DFT results

- Al2Te2Se (Pm): DFT-HSE06 calculated band gap 1.3 eV
- Mg2Au3NbO6 (C2/m): DFT-HSE06 calculated band gap 1.6 eV
- ordered Hg0.25Zn0.75Te (P3m1): DFT-HSE06 calculated band gap 1.3 eV
- Hg2Br3F (C2/m): DFT-HSE06 calculated band gap 3.2 eV
- KSrCaYTe4 (P2/m): DFT-HSE06 calculated band gap 2.1 eV
- Sr4AgScTe2O12 (P-1): DFT-HSE06 calculated band gap 3.1 eV
- Pd2AgSe (Cmcm): DFT-r2SCAN calculated band gap 0.0 eV
- Zn16ReP7N24 (Cm): r2SCANh calculated band gap 1.7 eV
- SrCu (P63/mmc): DFT-r2SCAN calculated band gap 0.0 eV
- anatase TiO2 (I41/amd): DFT-HSE06 calculated band gap 3.6 eV [experiment: band gap = 3.2 eV (anatase, bulk)]
- HgSO4 (Pmn21): DFT-HSE06 calculated band gap 3.2 eV [experiment: band gap = 4.13 eV (298 K, UV-Vis-NIR transmittance)]
- AcSBr (P21/c): r2SCAN+rVV10 calculated band gap 3.6 eV